Calculated properties

Q: What does DFT-PBEsol give for the (11$\bar{2}$0) surface plane of LiFeN [P6$_3$mc] (slab thickness = 7.3 Å) (remark: doubtful)?
A: The surface energy is 1.82 J m-2.

Task: estimate the PBE+D4 result for CSi$_3$ [R3m].
Answer: calculated VBM–CBM gap 0.00 eV

Q: What does DFT-PBEsol give for the (11$\bar{2}$0) surface plane of CuPt-ordered InP$_{0.5}$As$_{0.5}$ [R3m] (slab thickness = 8.5 Å)?
A: The valence band maximum below the vacuum level is 5.07 eV.

Experiment gives Cu3VS4 (P-43m) an optical gap of 1.3 eV (at an unstated temperature, by infrared absorption).
Task: estimate the B3LYP+D3(BJ) result for sulvanite (Cu$_3$VS$_4$).
Answer: calculated widest gap in the density of states around E$_F$ 2.390 eV and calculated ε(lowest unoccupied) − ε(highest occupied) 2.390 eV

Task: estimate the DFT (LDA) result for TiAl2 [I41/amd] (remark: doubtful: it includes the strain energy of another functional's geometry).
Answer: formation energy per atom -0.46 eV per atom

Q: What does DFT-PBE give for the (110) surface plane of NbAs [I4$_1$md] (slab thickness = 8.5 Å) (remark: doubtful: it includes the strain energy of another functional's geometry)?
A: The surface energy is 1.82 J m-2.

Task: estimate the r2SCAN+D3(BJ)-ATM result for Mg$_2$CdZn$_3$O$_6$ [C2] (remark: doubtful: it includes the strain energy of another functional's geometry).
Answer: formation energy per atom -1.95 eV per atom

Task: estimate the DFT-PBEsol result for a neutral S-site vacancy (V$_{S}$) in WMoSTe$_3$ [P3m1] (biaxial ε$_∥$ = +2.4%, (0001) plane in the ordered lattice's basis, cell size 24 atoms) (remark: doubtful).
Answer: total spin magnetic moment of the cell 0.113 μB and highest spin moment of any atom 0.047 μB

Task: estimate the DFT (r2SCAN) result for EuInCdSb2 [P3m1].
Answer: total magnetic moment per atom 1.39 μB/atom

Q: What does DFT-PBE give for the (100) surface plane of ordered PtGe$_{0.5}$Si$_{0.5}$ [Pmn2$_1$] (slab thickness = 3.7 Å)?
A: The DOS near E$_F$ (about ±0.2 eV) is 0.486 states/eV per atom.

Q: What does DFT-PBEsol give for the (110) surface plane of cubic BP (slab thickness = 6.4 Å)?
A: The nearest-neighbor distance averaged over all atoms is 1.908 Å, the distance between the top and bottom atomic planes of the slab is 5.075 Å and the shortest interatomic contact is 1.886 Å.

Q: What does DFT-PBEsol give for the (100) surface plane of pyrite-type PdSe$_2$ (slab thickness = 12.4 Å)?
A: The nearest-neighbor distance averaged over all atoms is 2.458 Å, the distance between the top and bottom atomic planes of the slab is 10.84 Å and the shortest interatomic contact is 2.399 Å.

Q: What does HSE06@PBE give for the (100) surface plane of IrSbTe [Pca2$_1$] (slab thickness = 6.4 Å)?
A: The valence band maximum below the vacuum level is 5.17 eV.

Q: What does optB88-vdW give for the (001) surface plane of tetragonal WSi$_2$ [I4/mmm] (slab thickness = 15.6 Å)?
A: The DOS near E$_F$ (about ±0.2 eV) is 0.355 states/eV per atom.

Q: What does PBE+D3(BJ) give for a 2D slab of ordered GaSe$_{0.5}$S$_{0.5}$ [R3m] (1L nanosheet)?
A: The formation energy per atom is -0.59 eV per atom.

Task: estimate the DFT-PBEsol result for the (11-20) surface of SrCdF4 [R-3m] (4.0 Å film).
Answer: electron affinity (EA) 2.66 eV

Q: What does WC give for the (10-10) surface of LiIO3 [P63] (14.0 Å film)?
A: The electron affinity (EA) is 3.25 eV.

Task: estimate the rSCAN result for substitutional P on the B site (P$_{B}$) in LiRhB$_2$ [P$\bar{6}$m2] (1 of 12 replaced) (remark: doubtful: the average over energy may be far from the value at the Fermi level itself, and can even change the other way).
Answer: DOS near E$_F$ (about ±0.4 eV) 0.342 states/eV per atom

Task: estimate the DFT-PBE result for GaIn$_2$PAs$_2$ [I$\bar{4}$m2].
Answer: cell parameter a 4.216 Å, cell parameter along the c axis 17.94 Å, ρ$_{calc}$ 5.001 g/cm³, nearest-neighbor distance averaged over all atoms 2.551 Å and shortest interatomic contact 2.520 Å

Task: estimate the DFT-PBEsol result for MgHg$_3$ZnTe$_5$ [Imm2] (remark: without LO-TO splitting).
Answer: highest optical phonon frequency at Γ 267 1/cm

Q: What does DFT (r2SCAN) give for the (010) surface plane of In$_2$AlP$_3$ [Cc] (slab thickness = 7.0 Å)?
A: The nearest-neighbor distance averaged over all atoms is 2.397 Å, the distance between the top and bottom atomic planes of the slab is 5.459 Å and the shortest interatomic contact is 2.275 Å.

Task: estimate the DFT-PBE result for the (100) surface plane of TiGeSi [Fdd2] (slab thickness = 6.2 Å).
Answer: surface energy 1.78 J m-2

Task: estimate the MACE-MPA-0 (machine-learned potential) result for the (010) surface of HfTiO4 [P21212] (7.6 Å film).
Answer: surface energy 1.11 J m-2

Q: What does DFT-PBEsol give for a 2D slab of In$_3$Al$_2$GaS$_6$?
A: The formation energy per atom is -0.63 eV per atom.